Formula, Space group, Case, Functional, Volume per atom [A^3/atom], experiment
orthorhombic Sr2ZnSiS5, Pbca, -, r²SCAN, 23, -
monoclinic Cs3Bi2Cu3S6, P2_1/c, -, r2SCANh, 27, -
triclinic Sb2SiSe7, P1, -, r2SCAN+rVV10, 29, -
beta-MnSe, -, -, r2SCAN+rVV10, 25, volume = 24.64 Å³/atom (diffraction)
tetragonal CuF2, P4_122, -, r2SCAN+rVV10, 12, CuF2 (P21/c): volume = 11.45 Å³/atom (diffraction)
orthorhombic PtAlNbO6, Pna2_1, -, r²SCAN, 11, -
tetragonal Cu2GeSb2S6, P-42m, -, optB86b-vdW, 24, -
trigonal MgHf3Mo, P3, -, r²SCAN, 21, -
monoclinic CuCo3O4, C2, -, r2SCAN+U, 10, -
triclinic Ti2TaS5, P-1, -, r2SCAN+rVV10, 18, -
monoclinic NiPd3O4, P2/m, -, r2SCAN+U+rVV10, 12, -
monoclinic Sc2SbTe3, C2/m, -, r2SCAN+rVV10, 30, -
Ta10Ir4Cu, P42/mnm, -, r²SCAN, 16, -
triclinic YMoSe3, P-1, -, r2SCAN+rVV10, 24, -
cubic Fe4Rh3Pd, Im-3m, -, r²SCAN, 14, -
orthorhombic SbO(AsO4), P2_12_12_1, -, r²SCAN, 14, volume = 14.04 Å³/atom (diffraction)
tetragonal Ni3Pd5Cu4, P4/mmm, -, r²SCAN, 13, -
Cu2SiO4, I-42d, -, r2SCAN+U, 11, -
triclinic BiRuO5, P-1, nonmagnetic calculation, r2SCAN+rVV10, 12, -
trigonal CsCr3O8, P-3, -, r2SCAN+U, 16, CsCr3O8 (Pnma): volume = 15.12 Å³/atom (diffraction)
rhombohedral ZnRh2SiS6, R-3m, -, r2SCAN+rVV10, 17, -
LiNbFe2P2, Pmma, -, r²SCAN, 13, -
tetragonal NiPd5In2, P4/nmm, -, r²SCAN, 15, -
triclinic Sr2MnOS3, P1, -, r²SCAN, 23, -
monoclinic BiGaO3, C2/c, -, r²SCAN, 12, -
Al3Si4Sb3, Pm, no spin, r2SCAN+rVV10, 26, -
monoclinic YSn2S3Cl, Cm, -, r2SCAN+rVV10, 26, -
orthorhombic ZnAlMoS4, Imm2, -, r²SCAN, 18, -
Ta2MoFe6, R-3m, -, r²SCAN, 13, -
orthorhombic WCoBe, Imma, -, r²SCAN, 11, -
Ba2Sr4PbBiON, Pmmm, -, r2SCAN+rVV10, 30, -
orthorhombic WSi2B2, Aea2, -, r²SCAN, 11, -